Calculated properties

SnNa$_{2}$MgS$_{4}$ [I$\bar{4}$, tetragonal], with the lattice vectors of MgNa$_{2}$SnSe$_{4}$ by DFT (PBEsol) -> computed band gap E$_{g}$ 2.1 eV
GaCoLuO$_{4}$ [Cm, monoclinic], at p = 6 GPa by HSE06 hybrid DFT -> average electron effective mass 0.39 mₑ
Cd6S4SeTe [Cm] by PET-OMat-S (machine-learned potential) (remark: without LO-TO splitting) -> highest-frequency Γ mode without LO–TO splitting 271 cm-1
Mo$_{2}$CrC$_{2}$ [R$\bar{3}$m, rhombohedral] by DFT (PBEsol) (remark: without LO-TO splitting) -> highest-frequency Γ mode without LO–TO splitting 671 cm-1
GaTi$_{4}$C$_{2}$O [P$\bar{6}$m2, hexagonal] by HSE06 hybrid DFT -> bulk elastic modulus 191 GPa
ordered Cs$_{0.5}$Rb$_{0.5}$CdSb$_{0.5}$P$_{0.5}$ [P$\bar{3}$m1, trigonal] by DFT (PBEsol) -> bulk elastic modulus 26 GPa
C$_{7}$H$_{3}$ClN$_{2}$O$_{2}$ [P$\bar{1}$, triclinic], +2.25% isotropic strain within the (001) plane by r²SCAN+D3(BJ) -> volume 13 Å^3/atom; vs experiment: unstrained C7H3ClN2O2 (P-1): volume 12.91 Å³/atom (294 K, diffraction)
Cu3Au-type Ni$_{3}$Pt, ferromagnetic by HSE06 hybrid DFT (remark: doubtful: it includes the strain energy of another functional's geometry) -> E$_{form}$ -0.2 eV per atom
Ti$_{2}$Te$_{3}$ [R$\bar{3}$, rhombohedral], -3% isotropic strain within the (10$\bar{1}$0) plane by r2SCAN meta-GGA -> near-Fermi-level density of states (DOS, window half-width ≈ 0.2 eV) 0.650 states/eV per atom, strain-induced change in total energy 17.05 meV per atom, mean in-plane stress (negative in compression) -3.786 GPa
CsCrS2 [Immm] by DFT (PBEsol) -> volume 27 Å^3/atom
MgAg2TeSe4 [Imma] by HSE06 hybrid DFT (remark: doubtful: it includes the strain energy of another functional's geometry) -> E$_{form}$ -0.4 eV per atom
strontium tellurite [P2$_{1}$/c, monoclinic] by MACE-MPA-0 (machine-learned potential) -> volume 18 Å^3/atom; vs experiment: SrTeO3 (C2): volume 17.89 Å³/atom (295 K, diffraction)
ordered Zr$_{0.2}$Ti$_{0.8}$N [I4/mmm, tetragonal] by SevenNet-0 (machine-learned potential) -> lowest q = 0 optical phonon frequency ν$_{opt}$ (minus sign if imaginary) 100.7 cm-1
Sr2In2Se5 [Ima2] by r2SCAN meta-GGA -> E$_{form}$ -1.4 eV per atom
C$_{4}$H$_{5}$BrN$_{2}$O [P$\bar{1}$, triclinic], -2% isotropic strain within the (001) plane by rVV10 -> directionally averaged hole effective mass (harmonic mean) 3.014 mₑ, strain-induced change in total energy 0.773 meV per atom, mean in-plane stress (negative in compression) -0.591 GPa
AlCu$_{3}$Ti [Cmcm, orthorhombic] by MACE-MPA-0 (machine-learned potential) -> lowest q = 0 optical phonon frequency ν$_{opt}$ (minus sign if imaginary) 46.40 cm-1